Calculated properties

Crystal; Symmetry; System; Method; Result; lab value
Sb2OTe2; No. 129; -; PBE+D3(BJ); "unit-cell edge length a 4.111 angstrom; c 15.21 angstrom; ρ 6.652 g/cm³; avg. NN distance rNN 2.648 angstrom"; -
Cu3Au-type NaPb3; -; -; PBEsol; "unit-cell edge length a 4.849 angstrom; ρ 9.388 g/cm³; avg. NN distance rNN 3.429 angstrom"; a = 4.884 Å (AuCu3 I type (L1_2))
CuAu-ordered Ga0.5Al0.5N; -; -; PBEsol; "unit-cell edge length a 3.142 angstrom; c 4.423 angstrom; ρ 4.744 g/cm³; avg. NN distance rNN 1.908 angstrom"; -
CoPt3Ge2Si2; No. 6; -; PBEsol; "unit-cell edge length a 5.505 angstrom; lattice constant b 3.550 angstrom; c 5.971 angstrom; ρ 12.03 g/cm³; avg. NN distance rNN 2.393 angstrom; conventional unit cell angle β 90.66 degrees"; -
AlInGa6Sb8; F-43m; at 2 GPa; r2SCAN; "unit-cell edge length a 12.24 angstrom; ρ 5.550 g/cm³; avg. NN distance rNN 2.640 angstrom; min. Al–1NN distance 2.657 angstrom; distance from Al to its farthest first-shell neighbor 2.657 angstrom; (V − V0)/V0 -3.459 %"; -
LuRe6Sn6; No. 191; biaxial ε∥ = -1.2%, (0001) plane; PBEsol; "unit-cell edge length a 5.398 angstrom; c 9.360 angstrom; ρ 14.09 g/cm³; avg. NN distance rNN 2.789 angstrom; min. Lu–1NN distance 3.117 angstrom; distance from Lu to its farthest first-shell neighbor 3.548 angstrom"; -
Cu4BiAs3S4; No. 6; -; PBEsol; "unit-cell edge length a 5.413 angstrom; lattice constant b 3.860 angstrom; c 11.49 angstrom; ρ 5.646 g/cm³; avg. NN distance rNN 2.290 angstrom; conventional unit cell angle β 90.01 degrees"; -
MgAl2SnO6; P-3m1; -; PBE+D3(BJ); "unit-cell edge length a 3.100 angstrom; c 13.54 angstrom; ρ 4.318 g/cm³; avg. NN distance rNN 1.890 angstrom; min. Mg–1NN distance 2.100 angstrom; distance from Mg to its farthest first-shell neighbor 2.100 angstrom"; -
PbSnO2; No. 36; at p = 1.5 GPa; rVV10; "unit-cell edge length a 4.826 angstrom; lattice constant b 5.171 angstrom; c 11.60 angstrom; ρ 8.215 g/cm³; avg. NN distance rNN 2.191 angstrom; min. O–1NN distance 2.127 angstrom"; -
CoCuSn2; No. 164; biaxial ε∥ = -0.8%, (11-20) plane; PBEsol; "unit-cell edge length a 3.959 angstrom; c 5.003 angstrom; ρ 8.726 g/cm³; avg. NN distance rNN 2.532 angstrom; min. Cu–1NN distance 2.501 angstrom; distance from Cu to its farthest first-shell neighbor 2.667 angstrom"; -
BaMnO3; No. 186; ferromagnetic; PBEsol; "unit-cell edge length a 5.641 angstrom; c 4.862 angstrom; ρ 5.956 g/cm³; avg. NN distance rNN 2.083 angstrom"; "BaMnO3 (P63mc): a = 5.7, c = 4.816 Å (powder X-ray diffraction); BaMnO3 (α, BaNiO3 type, P63mc): density = 6.06 g/cm³ (pycnometry)"
CuIn2SnO6; No. 187; biaxial ε∥ = +1%, (0001) plane; r2SCAN; "unit-cell edge length a 3.573 angstrom; c 11.46 angstrom; ρ 6.655 g/cm³; avg. NN distance rNN 2.014 angstrom; min. O–1NN distance 1.916 angstrom; distance from O to its farthest first-shell neighbor 2.063 angstrom"; -
ScBN2; No. 8; biaxial ε∥ = +2.4%, (100) plane; PBEsol; "unit-cell edge length a 23.79 angstrom; lattice constant b 2.874 angstrom; c 4.578 angstrom; ρ 3.562 g/cm³; avg. NN distance rNN 1.712 angstrom; min. N–1NN distance 1.415 angstrom"; -
orthorhombic perovskite LaMnO3; -; biaxial ε∥ = -0.8%, (001) plane; r2SCAN; "unit-cell edge length a 5.494 angstrom; lattice constant b 7.776 angstrom; c 5.580 angstrom; ρ 6.739 g/cm³; avg. NN distance rNN 2.074 angstrom; min. La–1NN distance 2.417 angstrom"; "LaMnO3 (orthorhombic perovskite, Pnma): a = 5.542, b = 5.732 Å (on the paper's own axes); unstrained LaMnO3 (Pnma): density = 6600 kg/m³ (298 K, from lattice constants)"
Cu2ZnSnSe4; I-42m; -; PBEsol; "unit-cell edge length a 5.665 angstrom; c 11.33 angstrom; ρ 5.727 g/cm³; avg. NN distance rNN 2.422 angstrom"; a = 5.696, c = 11.385 Å, density = 5.67 g/cm³ (stannite, 298 K)
chalcopyrite CuGaSe2; -; biaxial ε∥ = +0.5%, (001) plane; PBE; "unit-cell edge length a 5.700 angstrom; c 11.20 angstrom; ρ 5.316 g/cm³; avg. NN distance rNN 2.444 angstrom; min. Se–1NN distance 2.434 angstrom; distance from Se to its farthest first-shell neighbor 2.473 angstrom"; unstrained CuGaSe2 (chalcopyrite, I-42d): a = 5.61, c = 11 Å (298 K), density = 5.57 g/cm³ (298 K)
Mn2FeCo; No. 99; biaxial ε∥ = +0.75%, (110) plane; PBE; "unit-cell edge length a 2.818 angstrom; c 5.822 angstrom; ρ 8.070 g/cm³; avg. NN distance rNN 2.439 angstrom; min. Mn–1NN distance 2.446 angstrom; distance from Mn to its farthest first-shell neighbor 2.508 angstrom"; -
fergusonite LaNbO4; C2/c; -1.5% biaxial strain in the (001) plane; PBEsol; "unit-cell edge length a 7.133 angstrom; lattice constant b 11.24 angstrom; c 5.135 angstrom; ρ 6.140 g/cm³; avg. NN distance rNN 1.974 angstrom; min. O–1NN distance 1.855 angstrom"; "LaNbO4 (C2/c): a = 7.358, b = 11.538, c = 5.213 Å (single crystal, single-crystal X-ray diffraction, on the paper's own axes); unstrained LaNbO4 (monoclinic, C2/c): density = 5.906 g/cm³ (powder, X-ray density, XRD unit cell)"
SnZnO2; P3m1; at 10 GPa; PBE; "unit-cell edge length a 3.198 angstrom; c 12.37 angstrom; ρ 6.553 g/cm³; avg. NN distance rNN 2.066 angstrom; average Sn-site bond length (4 nearest neighbors) 2.265 angstrom"; -
Y2NF2Br; No. 187; -; LDA; "unit-cell edge length a 3.887 angstrom; c 15.43 angstrom; ρ 5.096 g/cm³; avg. NN distance rNN 2.351 angstrom; min. Y–1NN distance 2.244 angstrom; distance from Y to its farthest first-shell neighbor 2.302 angstrom"; -
AuCuSn8; No. 21; uniaxial strain ∥ [100]: +1%; PBEsol; "unit-cell edge length a 6.501 angstrom; lattice constant b 11.54 angstrom; c 6.440 angstrom; ρ 8.316 g/cm³; avg. NN distance rNN 2.774 angstrom; min. Au–1NN distance 2.857 angstrom"; -
L10 FePd; No. 123; -; PBEsol; "unit-cell edge length a 2.663 angstrom; c 3.710 angstrom; ρ 10.24 g/cm³; avg. NN distance rNN 2.643 angstrom"; a = 2.73, c = 3.73 Å (L1_0, small primitive tetragonal cell)
HgSbSeS2; -; sheet; PBEsol; "unit-cell edge length a 6.475 angstrom; lattice constant b 6.525 angstrom; avg. NN distance rNN 2.415 angstrom; out-of-plane distance between the outermost atoms 5.306 angstrom"; -
SrRuO3; Pnma; -; PBEsol; "unit-cell edge length a 5.515 angstrom; lattice constant b 7.821 angstrom; c 5.534 angstrom; ρ 6.586 g/cm³; avg. NN distance rNN 2.080 angstrom; min. Ru–1NN distance 1.982 angstrom"; a = 5.532, b = 7.849, c = 5.572 Å (synchrotron powder X-ray diffraction, on the paper's own axes), density = 6518 kg/m³ (orthorhombic perovskite)
Ga5AlN3Sb3; No. 6; biaxial ε∥ = +2%, (010) plane; PBE; "unit-cell edge length a 7.996 angstrom; lattice constant b 3.252 angstrom; c 11.03 angstrom; ρ 4.572 g/cm³; avg. NN distance rNN 2.184 angstrom; min. Al–1NN distance 1.844 angstrom"; -
ordered TiGe0.5Si1.5; No. 13; biaxial ε∥ = +2%, (001) plane; PBEsol; "unit-cell edge length a 4.910 angstrom; lattice constant b 8.443 angstrom; c 4.920 angstrom; ρ 4.750 g/cm³; avg. NN distance rNN 2.550 angstrom; min. Ti–1NN distance 2.556 angstrom"; -
MnCo4Ni3; No. 115; uniaxial strain ∥ [001]: -1%; PBEsol; "unit-cell edge length a 3.519 angstrom; c 6.835 angstrom; ρ 9.159 g/cm³; avg. NN distance rNN 2.426 angstrom; min. Co–1NN distance 2.400 angstrom; distance from Co to its farthest first-shell neighbor 2.506 angstrom"; -
Sr2TiNbO6; P4/mmm; +0.5% biaxial strain in the (001) plane; PBEsol; "unit-cell edge length a 3.983 angstrom; c 7.895 angstrom; ρ 5.462 g/cm³; avg. NN distance rNN 2.127 angstrom; min. O–1NN distance 1.961 angstrom; distance from O to its farthest first-shell neighbor 1.992 angstrom"; -
HgZnSSe; No. 160; biaxial ε∥ = +3%, (0001) plane; PBEsol; "unit-cell edge length a 4.191 angstrom; c 19.50 angstrom; ρ 6.330 g/cm³; avg. NN distance rNN 2.426 angstrom; min. Se–1NN distance 2.517 angstrom; distance from Se to its farthest first-shell neighbor 2.651 angstrom"; -
InGaPSb; No. 156; biaxial ε∥ = +2%, (0001) plane; PBE; "unit-cell edge length a 4.359 angstrom; c 7.105 angstrom; ρ 4.791 g/cm³; avg. NN distance rNN 2.614 angstrom; min. Sb–1NN distance 2.702 angstrom; distance from Sb to its farthest first-shell neighbor 2.785 angstrom"; -
GeSi2O6; C2; -; PBEsol; "unit-cell edge length a 8.647 angstrom; lattice constant b 4.914 angstrom; c 5.497 angstrom; ρ 3.196 g/cm³; avg. NN distance rNN 1.635 angstrom; conventional unit cell angle β 90.63 degrees"; -
TaZr2NbO8; P-4m2; at 5 GPa; PBEsol; "unit-cell edge length a 3.540 angstrom; c 9.986 angstrom; ρ 7.753 g/cm³; avg. NN distance rNN 2.063 angstrom; min. Zr–1NN distance 2.065 angstrom; distance from Zr to its farthest first-shell neighbor 2.324 angstrom"; -